Simulation summary

Formula; Space group; System; Functional; Remark; Result; measured
MoCo; P4/mmm; (001) in-plane biaxial strain of +2%; GGA-PBEsol; without LO-TO splitting; highest zone-center phonon frequency 228 cm-1; -
MgGeAsP; I2_12_12_1; -; MACE-MPA-0 (machine-learned potential); -; "shear modulus (Hill average) 21.76 GPa; Young's modulus (Hill average) 58.64 GPa; highest zone-centre vibration of the computed cell 338.6 cm⁻¹; energy of mixing from MgGeP2 and MgGeAs2 in the I-42d structure 5.624 meV/atom; Poisson's ratio (Hill average) 0.347; longitudinal speed of sound in a polycrystal 5.129 km/s"; -
Ta2VCN2; Pm; -; r²SCAN; -; "electron-phonon coupling constant λ 0.405; electrons' mean free path at 300 K 6.454 nm"; -
In2Ga3Sb2As3; Imm2; -; optPBE-vdW; -; formation energy -0.19 eV/atom; -
tetragonal yttrium disilicide; -; -; rev-vdW-DF2; -; volume 19.2 Å³/atom; YSi2 (P6/mmm): volume 17.71 Å³/atom (diffraction)
Al4Se3S3; P1; -; HSE; -; "density 3.074 g/cm³; mean distance to the nearest neighbour 2.310 Å; lattice constant a 6.677 Å; lattice constant b 6.748 Å; lattice constant c 7.118 Å; mean distance from Se to its 2 nearest neighbours 2.347 Å"; -
ZrSn2CuN; P4/mmm; -; r2SCAN+SOC; -; formation energy 0.13 eV/atom; -
Ta2RhAu; P4/mmm; -; SCAN; doubtful: it includes the strain energy of another functional's geometry; energy of mixing from TaRh and TaAu in the P4/mmm structure -35.63 meV/atom; -
AuCuZn2; Pmmn; -; r²SCAN; -; density of states within about 0.4 eV of the Fermi level 0.257 states/eV per atom; -
MgSiN2 (magnesium silicon nitride); R-3m; -; SOGGA; -; volume 12.8 Å³/atom; -
RbMg4P2As; P4/mmm; -; r²SCAN; without LO-TO splitting; highest zone-center phonon frequency 356 cm-1; -
V7Rh; Im-3m; -; PBEsol+DMFT; -; "largest lasting moment of a d shell in the paramagnet 0.260 μB; largest instantaneous moment of a d shell 1.904 μB; mass enhancement of the quasiparticles 1.313"; -
KClF2; C2/m; -; r²SCAN; -; "lowest optical phonon at the zone centre (negative if imaginary) 108.5 cm⁻¹; mean electronic relative permittivity 2.136; long-wavelength refractive index (mean over directions) 1.462"; -
NbCu; Pmmn; -; SCAN+rVV10; -; calculated band gap 0.00 eV; -
NbNS; Immm; -; GGA-PBEsol; -; volume 14.1 Å³/atom; -
HfTiAg4Al2; P-6m2; -; GGA-PBEsol; -; lowest optical phonon at the zone centre (negative if imaginary) 77.97 cm⁻¹; -